Ga2Te5 [Cmc21], Te vacancy, site 4a at 0 0.14 0.57
functional: r2SCAN+rVV10 with HSE06 band edges
remark: further charges may be stable
emission FWHM at room temperature for hole capture in charge state -2: 0.37 eV

CuGeO3 [C2/m]
functional: r2SCAN+rVV10
cell volume per atom: 11.2 Å3/atom
measured: CuGeO3 (Pmma): volume 11.95 Å³/atom (diffraction)

Sr3V1.25Ti0.75O7 [I4/mmm], disordered solid solution
functional: r2SCAN+U
site-averaged size of the atomic-sphere spin moment on vanadium: 0.75 μB

AlPtTe4 [C2/m]
functional: r2SCAN+rVV10
energy per unit area required to peel a layer from the bulk: 26.7 meV Å⁻²
E_exfol/atom: 125 meV per atom
rigid-layer exfoliation energy: 39.7 meV Å⁻²
exfoliation energy from a more stable stacking: 29.2 meV Å⁻²
single-layer electronic density of states at the Fermi energy: 0.28 per eV per atom

Ba2GeSb4S10 [P42/mbc]
functional: r2SCAN+rVV10 with HSE06 band edges
p-type pinning level above the valence band edge: 0.32 eV
n-type doping limit below the CBM: 0.42 eV

stannite CdCu2GeTe4, self-trapped electron polaron
functional: r2SCAN+rVV10
remark: no self-trapped carrier was found
E_trap: 0.00 eV

RbNaTiO3 [C2/c], (10-1) surface, ending in O over RbNaTiO
functional: r2SCAN
surface energy γ: 0.65 J/m^2

2H-SnS2 [P-3m1], Sn_{S}, in the growth that favours it most
functional: r2SCAN+rVV10 with HSE06 band edges
remark: further charges may be stable
formation energy in the -2 charge state with the Fermi level at the valence band maximum: 6.86 eV

SrSe2F10 [C2/c], (111) surface, ending in F over half a plane of F, F (out of SeF2), half a plane of F, half a plane of F, SeF (out of SeF2), half a plane of F, Se and Sr
functional: r2SCAN+rVV10
occupied surface-state energy relative to the VBM: 0.70 eV
mean of the two principal surface stresses (tension positive): 0.1 N/m

La5Li5Si4N12 [P-4b2], Mg_{Li}, site 2c at 0 0.5 0, in the growth that favours it most
functional: r2SCAN with HSE06 band edges
remark: further charges may be stable
formation energy in the +1 charge state with the Fermi level at the valence band maximum: -2.35 eV
formation energy in the 0 charge state with the Fermi level at the valence band maximum: 1.13 eV

Y2K5Si4O13F [P21/m], P_{Si}, site 2e at 0.21 0.25 0.08
functional: r2SCAN with HSE06 band edges
transition level ε(+/−) measured from the VBM: 4.69 eV
transition level ε(+/−) measured down from the CBM: 1.49 eV

Th2AlH4 [I4/mcm], (101) surface, ending in half a plane of H over Th
functional: r2SCAN
vacuum work function: 3.00 eV

Pu2ScBr6 [C2/m]
functional: r2SCAN+rVV10
magnetic moment: 1.44 μ_B/atom

CsSbPo2 [P21/c], V_{Po}, site 4e at 0.14 0.76 0.54, in the growth that favours it most
functional: r2SCAN+rVV10 with HSE06 band edges
formation energy with the Fermi level at midgap: 0.76 eV

NdBa2SbO6 [R-3], W_{Sb}
functional: r2SCAN with HSE06 band edges
remark: further charges may be stable
no. of unpaired electrons for defect charge +1: 0.00
no. of unpaired electrons for defect charge 0: 1
no. of unpaired electrons for defect charge -1: 2

(100) B20 RuSi surface, top layer Ru, then Si
functional: r2SCAN
mean of the two principal surface stresses (tension positive): 3.4 N/m